Computed values

GGA-PBE predicts that ScAlIn2O6 in R3 (remark: doubtful: it includes the strain energy of another functional's geometry) has a heat of formation of -2.33 eV per atom.
LDA gives a (11-20)-oriented La2GaAlO6 surface in R-3 (10.8 Å film) an ionisation energy of 6.56 eV.
LDA predicts that the Sb_Te defect (next to 3 Ta) in TaWTe4 in P-6m2 (25% Sb) (remark: doubtful: the average over energy may be far from the value at the Fermi level itself, and can even change the other way) has a mean density of states in a window of roughly ±0.4 eV centred on EF of 0.454 states/eV per atom.
GGA-PBE predicts that ScInN2 in R-3m has an electron effective mass m* of 0.71 m_0.
GGA-PBE predicts that the (10-10) surface of TiS in P63/mmc (5.5 Å film) has a work function φ of 3.93 eV.
LDA gives a (110)-oriented silver gallium telluride surface in I-42d (6.7 Å film) an EA of 4.68 eV.
PBE+D3(BJ) predicts that a neutral S-on-Se antisite (site 3 of 3) in In3GaSe3S in P3m1 (32-atom cell, from the pure elements) has a defect formation enthalpy ΔHf of -0.30 eV.
GGA-PBE gives GeHfN2O in Cm an electron effective mass m* of 0.51 m_0.
LDA gives a (110)-oriented RhPtAl2 surface in P4/mmm (6.6 Å film) a mean density of states in a window of roughly ±0.2 eV centred on EF of 0.309 states/eV per atom.
GGA-PBEsol gives a (010)-oriented NbW2Mo2 surface in Fmm2 (4.5 Å film) a calculated band gap Eg of 0.00 eV.
GGA-PBE gives the neutral O_i defect in Sb4Se3Te3 in P1 (30-atom cell, from the pure elements) a defect formation enthalpy ΔHf of -0.89 eV.
LDA gives the neutral Se_i defect in Zr2SeTe3 in P3m1 (24-atom cell) a mean density of states in a window of roughly ±0.4 eV centred on EF of 0.457 states/eV per atom.
PW91 predicts that the Co_Li defect in lithium nitrate in R-3c (1 in 8) has a total spin magnetic moment of the cell of 2 Bohr magnetons and a largest atomic spin magnetic moment of 1.915 Bohr magnetons.
GGA-PBE predicts that the Bi_Ge defect in simple cubic germanium in Pm-3m (1 in 32) has a substitution energy E_sub of 0.54 eV.
GGA-PBEsol gives InAl2GaAsPSb2 in Cm a B0 of 60 GPa.
CHGNet 0.3.0 (machine-learned potential) gives Cd3ZnS2Se2 in Cm a mean atomic volume of 26.3 Å³ per atom.
r²SCAN predicts that the (0001) surface of alpha-quartz SiO2 in P3221 (18.4 Å film) has an ionisation energy of 8.76 eV. In the lab, SiO2 (amorphous) shows an ionisation energy of 9.4 eV.
GGA-PBEsol gives a (010)-oriented TaWGeSi3 surface in Amm2 (6.9 Å film) a calculated band gap Eg of 0.00 eV.
MACE-MPA-0 (machine-learned potential) predicts that a sheet of BN in Fmm2 (1 layer) (remark: doubtful: it includes the strain energy of another functional's geometry) has a heat of formation of -1.28 eV per atom.
LDA gives a (100)-oriented MgZnHgTe3 surface in Imm2 (11.2 Å film) (remark: doubtful: it includes the strain energy of another functional's geometry) an E_surf of 0.36 J/m2.
MACE-MPA-0+D3(BJ) (machine-learned potential) predicts that scandium aluminate in C2/m has a mean atomic volume of 11.3 Å³ per atom. Experiment gives ScAlO3 (Pnma) a volume of 9.30 Å³/atom (diffraction).
SevenNet-l3i5 (machine-learned potential) gives a (100)-oriented Pt2GeSi surface in Pmn21 (5.4 Å film) an E_surf of 1.15 J/m2.
PET-MAD-S 1.6 (machine-learned potential) gives the N_B defect (next to 4 Hf and 2 Ta) in HfTaB2 in P4/mmm (1 in 16) a substitution energy E_sub of -3.01 eV.
LDA gives HfTiN2 in P4/mmm a mean density of states in a window of roughly ±0.4 eV centred on EF of 0.400 states/eV per atom.
revPBE predicts that BaSrZrTiO6 in Pmm2 (remark: doubtful) has a directionally averaged hole effective mass (harmonic mean) of 1.335 m_0.
LDA predicts that InGaPSb in Pmc21 has a mean atomic volume of 26.3 Å³ per atom.
optB88-vdW predicts that zinc-blende CdTe in F-43m has a calculated band gap Eg of 0.45 eV. In experiments on it, the band gap is 1.44 eV (298 K).
PBE+D3(BJ) gives TaSnSe4 in P2/m a mean atomic volume of 24.2 Å³ per atom.
r²SCAN predicts that S substituting for N (site 1 of 2) in beta-Si3N4 in P63/m (1 in 16) has a calculated maximum gap around the Fermi energy of 3.733 eV and a calculated ε(lowest unoccupied) − ε(highest occupied) of 0.000 eV. Measurements on undoped Si3N4 (amorphous) find a band gap of 5.0 eV (298 K).
optB86b-vdW predicts that an ultrathin sheet of alpha-germanium monosulfide (3 layers) has an EA of 3.64 eV. In experiments on GeS (Pnma), the electron affinity is 4.11 eV (photoemission ionisation energy minus band gap).
GGA-PBE predicts that the In_Si defect (next to 4 Ge) in SiGe in Pm (1 in 16) has a calculated ε(lowest unoccupied) − ε(highest occupied) of 0.000 eV.
GGA-PBE predicts that Ni3In2Bi2 in C2/m has a mean density of states in a window of roughly ±0.2 eV centred on EF of 0.542 states/eV per atom.